{"compound": "hexagonal Co₃Si", "space_group": "P6₃/mmc", "system": "under uniaxial strain of +3% in the [0001] direction, other dimensions fixed", "method": "HSE06 hybrid DFT", "theoretical electronic band gap [eV]": 0.00, "experiment": "unstrained Co3Si (phase not stated): band gap 0 eV (metallic, no gap)"}
{"compound": "CoPt6Sn", "space_group": "P4/mmm", "system": "+1% biaxial strain in the (001) plane", "method": "r2SCAN meta-GGA", "theoretical electronic band gap [eV]": 0.00}
{"compound": "orthorhombic copper cadmium tin sulphide", "space_group": "Pmm2", "method": "HSE06 hybrid DFT", "theoretical electronic band gap [eV]": 0.49, "experiment": "Cu2CdSnS4 (tetragonal, I-42m): band gap 1.4 eV"}
{"compound": "rhombohedral ZnRu₂Mn", "space_group": "R3̄m", "method": "DFT (PBEsol)", "theoretical electronic band gap [eV]": 0.00}
{"compound": "CoSnF6", "space_group": "I4/m", "system": "no spin", "method": "HSE06 hybrid DFT", "theoretical electronic band gap [eV]": 0.00}
{"compound": "hexagonal Ta₂WS₄Se₂", "space_group": "P6̄m2", "system": "under biaxial strain of -3% in the (0001) plane", "method": "HSE06+D3(BJ)", "theoretical electronic band gap [eV]": 0.00}
{"compound": "Ge6Se5Te", "space_group": "C2/m", "system": "+1% uniaxial strain along [010], other dimensions held", "method": "DFT (PBEsol)", "theoretical electronic band gap [eV]": 0.00}
{"compound": "tetragonal Cr₂NbZrGe₂", "space_group": "P4mm", "method": "v2-sregTM", "theoretical electronic band gap [eV]": 0.00}
{"compound": "rock-salt rubidium fluoride", "space_group": "Fm3̄m", "system": "uniaxially strained by +1% along [110]", "method": "GW (G0W0@PBEsol)", "theoretical electronic band gap [eV]": 9.03, "experiment": "unstrained RbF (NaCl structure, Fm-3m): band gap 10.3 eV"}
{"compound": "tetragonal magnesium boronitride", "space_group": "P4/mmm", "system": "under biaxial strain of -0.75% in the (100) plane", "method": "HSE06 hybrid DFT", "theoretical electronic band gap [eV]": 1.22}
{"compound": "tetragonal Al₄PtSc₂Ge₂", "space_group": "I4/mmm", "method": "DFT (PBEsol)", "theoretical electronic band gap [eV]": 0.00}
{"compound": "Pb4H8N2S2", "space_group": "C2/c", "method": "PBE0", "theoretical electronic band gap [eV]": 2.81}
{"compound": "NiPt5Cu4", "space_group": "P4/mmm", "method": "r2SCAN meta-GGA", "theoretical electronic band gap [eV]": 0.00}
{"compound": "LaPS", "space_group": "Pnma", "method": "r2SCANh", "theoretical electronic band gap [eV]": 0.89}
{"compound": "orthorhombic IrSeBr", "space_group": "Pmmn", "system": "3 GPa", "method": "DFT-LDA", "theoretical electronic band gap [eV]": 0.00}
{"compound": "cubic Sc₄GeTe₃", "space_group": "Pm3̄m", "system": "under biaxial strain of +2% in the (001) plane", "method": "HSE06 hybrid DFT", "theoretical electronic band gap [eV]": 0.00}
{"compound": "C6H18Si2Po", "space_group": "C2/c", "method": "HSE06+D3", "theoretical electronic band gap [eV]": 4.28}
{"compound": "tetragonal ordered Hf₀.₅Ti₀.₅PtCuIn", "space_group": "I4̄", "system": "fixed HfTiNi₂Cu₂In₂ cell", "method": "BEEF-vdW", "theoretical electronic band gap [eV]": 0.00}
{"compound": "tetragonal Nb₂Se", "space_group": "P4/nmm", "system": "under biaxial strain of +2% in the (001) plane", "method": "HSE06+D3(BJ)", "theoretical electronic band gap [eV]": 0.00}
{"compound": "Hf2PdN", "space_group": "Cmcm", "system": "+1% uniaxial strain along [100]", "method": "r2SCAN meta-GGA", "theoretical electronic band gap [eV]": 0.00}
{"compound": "monoclinic ordered Pb₂SnS₁.₅Se₁.₅", "space_group": "Cm", "method": "mBJ", "theoretical electronic band gap [eV]": 0.76}
{"compound": "tetragonal C₆H₈FNO₂", "space_group": "P4₁", "method": "HSE06+D3", "theoretical electronic band gap [eV]": 7.02}
{"compound": "CdZnSeTe", "space_group": "Pmm2", "method": "r2SCAN meta-GGA", "theoretical electronic band gap [eV]": 1.03}
{"compound": "orthorhombic CuSrSe₂", "space_group": "Cmcm", "system": "under biaxial strain of +2.4% in the (001) plane", "method": "r2SCAN meta-GGA", "theoretical electronic band gap [eV]": 0.00}
{"compound": "AgAlS2", "space_group": "P3m1", "method": "HSE06 hybrid DFT", "theoretical electronic band gap [eV]": 2.86, "experiment": "AgAlS2 (I-42d): band gap 3.13 eV (single crystal, room-temperature gap)"}
{"compound": "Cs2PbTe2", "space_group": "Ibam", "method": "HSE06 hybrid DFT", "theoretical electronic band gap [eV]": 2.10}
{"compound": "tetragonal AuCuRb₂Cl₂Br₄", "space_group": "I4/mmm", "system": "1 GPa", "method": "HLE17", "theoretical electronic band gap [eV]": 0.53}
{"compound": "Al5NAs2Sb2", "space_group": "Cm", "system": "at 2 GPa", "method": "DFT (PBEsol)", "theoretical electronic band gap [eV]": 0.00}
{"compound": "rhombohedral Ga₄B₃As₇", "space_group": "R3m", "system": "under biaxial strain of +1% in the (0001) plane", "method": "r2SCAN meta-GGA", "theoretical electronic band gap [eV]": 0.37}
{"compound": "WSe3O12", "space_group": "C2", "system": "+2% uniaxial strain along [001]", "method": "HSE06 hybrid DFT", "theoretical electronic band gap [eV]": 1.52}
{"compound": "orthorhombic HgAg₂GeS₂Se₂", "space_group": "Fmm2", "method": "HSEsol", "theoretical electronic band gap [eV]": 0.74}
{"compound": "Nb4Ta3Mo2", "space_group": "P-3m1", "system": "at 4 GPa", "method": "TM", "theoretical electronic band gap [eV]": 0.00}